DFT results

Crystal	Space group	Case	Method	Remark	Maximum zone-center phonon frequency (no LO-TO splitting) [cm-1]	measured
hexagonal Ge2Ti	#180	-	PET-MAD-S 1.6 (machine-learned potential)	without LO-TO splitting	285	-
hexagonal AlPd2Y	#194	at 9 GPa	HSE12	without LO-TO splitting	316	-
rhombohedral B2NSb	#160	-	r2SCAN	without LO-TO splitting	1124	-
tetragonal CoFeP2Sr	#119	-	HSE06	without LO-TO splitting	422	-
VMo3Cu4Al4	I4mm	-	PBEsol	without LO-TO splitting	320	-
tetragonal Ag4Cl5Li	#87	-	SevenNet-l3i5 (machine-learned potential)	without LO-TO splitting	197	-
CdZnGe2Sb4	I-4	-	r2SCAN	without LO-TO splitting	221	-
tetragonal Nb7Ta	#123	on the lattice of TaW7	r2SCAN	without LO-TO splitting	255	-
orthorhombic Cd3SSeTe	#44	-	LDA	without LO-TO splitting	255	-
trigonal AlGa3P4	#156	+3.6% shear strain between [0001] and [1-100]	GFN1-xTB (tight binding)	without LO-TO splitting	382	-
HfTaSi	Ima2	-	PBEsol	without LO-TO splitting	396	-
rhombohedral HfS3Se3Sn2	#146	-	MACE-MPA-0+D3(BJ) (machine-learned potential)	without LO-TO splitting	299	-
rhombohedral Ge2N8Si3Sn	#166	-	PBEsol	without LO-TO splitting	866	-
ScAlN2	P4/mmm	-	r2SCAN	without LO-TO splitting	654	-
monoclinic Be3SeTe3Zn	#6	-2% biaxial strain in the (100) plane	PET-OMAD-S (machine-learned potential)	without LO-TO splitting	541	-
rhombohedral Mg2SeTe	#166	+1% uniaxial strain along [1-100], other dimensions held	PET-OMat-S (machine-learned potential)	without LO-TO splitting	292	-
tetragonal K2NbO4Rb	#121	-	PBEsol	without LO-TO splitting	800	-
orthorhombic CdSc2	#63	-	HSE06	without LO-TO splitting	236	-
trigonal BSe	#164	-	SevenNet-0+D3(BJ) (machine-learned potential)	doubtful: it relaxed to a cell whose proportions differ from the given one's by over 8%; without LO-TO splitting	926	-
cubic Ag3FO4S	#215	-	PBEsol	without LO-TO splitting	1018	-
trigonal CdS3TeZn3	#156	-0.75% uniaxial strain along [1-100]	PBEsol	without LO-TO splitting	332	-
tetragonal Al5Pd	#140	-	PBEsol	without LO-TO splitting	423	-
orthorhombic AsGa4PSb2	#25	+1.5% uniaxial strain along [010], other dimensions held	HSE06	without LO-TO splitting	326	-
In3Al2P2Sb3	R3m	+3% biaxial strain in the (0001) plane	SevenNet-0 (machine-learned potential)	without LO-TO splitting	416	-
rhombohedral Ge3S2SeTe3	#146	-	rVV10	without LO-TO splitting	303	-
rhombohedral Mg2Se4TeZn3	#160	-1.2% uniaxial strain along [1-100]	PBEsol	without LO-TO splitting	336	-
L12 Pd3Pt	-	-3% biaxial strain in the (001) plane	r2SCAN	without LO-TO splitting	230	-
zinc-blende SeZn	-	+0.75% uniaxial strain along [110]	LDA+U	without LO-TO splitting	219	unstrained SeZn (zinc blende, F-43m): highest zone-centre phonon 205 cm⁻¹ (powder, 300 K, Raman scattering)
trigonal Lu2O2Te	#164	+1% biaxial strain in the (10-10) plane	r2SCAN	without LO-TO splitting	472	-
tetragonal Pt2RhSc	#123	-2% uniaxial strain along [100]	HSE06	without LO-TO splitting	246	-
tetragonal AsNbZr	#139	+1.6% biaxial strain in the (001) plane, other dimensions held	HISS	without LO-TO splitting	283	-
tetragonal AuTi2	#140	-	EAM (force field)	without LO-TO splitting	214	-